* RbNa2Bi (space group #59): r²SCAN+rVV10 bulk modulus B0 10 GPa
* KLiTe (space group P4/nmm): r²SCAN+rVV10 bulk modulus B0 22 GPa
* NaLaPb2(111) surface (space group #123): LDA workfunction 3.51 eV
* Ba3W2O9 (space group #167): HSE06 calculated band gap 5.13 eV
* Y3Ni2Cu9 (space group Immm): r2SCAN r2SCAN adsorption energy of Cl relative to that of OH -0.623 eV
* Ca7SnTa12O38(3-2-12) surface (space group #146): r2SCAN surface energy γ 0.89 J/m²
* double perovskite Ba2MnWO6, neutral W vacancy: r²SCAN+U vacancy-induced Δμ_tot 0.00 μ_B
* Ta2Nb2Ru (space group I4/mmm), (110) surface: RPBE energy of hydrogen adsorption with the revised Perdew–Burke–Ernzerhof (RPBE) functional -0.86 eV, ΔE_OH* (RPBE) -1.64 eV, difference in adsorption energy (H minus OH) calculated with the RPBE functional 0.78 eV
* Th4GeSe3 (space group #139): r2SCAN V/N 26.8 Å³ per atom
* Be15RuO16 (space group #8): r2SCAN enthalpy of formation -2.69 eV atom⁻¹
* Zn2SnSiAs4 (space group I-4): r²SCAN+rVV10 V/N 23.1 Å³ per atom
* SrTa4O11 (space group #182): G0W0@r²SCAN calculated G₀W₀ quasiparticle band gap 5.46 eV
* Cu2GaAlTe4 (space group #82): HSE06 calculated Eg^dir 1.71 eV, calculated band gap with SOC 1.37 eV; vs experimental value: Cu2GaAlTe4 (alloy, I-42d): band gap 1.65 eV (film, optical absorption), band gap 1.45 eV (nanostructure)
* La8BiSc7O24 (space group P-1), (02-3) surface: r2SCAN valence band maximum below the vacuum level 5.24 eV
* Sc2NiAs (space group #38): r²SCAN+rVV10 modulus of rigidity 67 GPa, elastic modulus 168 GPa
* Mg2CdS3 (space group C2/m), (10-1) surface: HSE06, as a correction to r²SCAN+rVV10 HSE06 E_vac − E_VBM at the most stable surface 5.67 eV, depth of the HSE06 conduction band minimum below the vacuum level 3.00 eV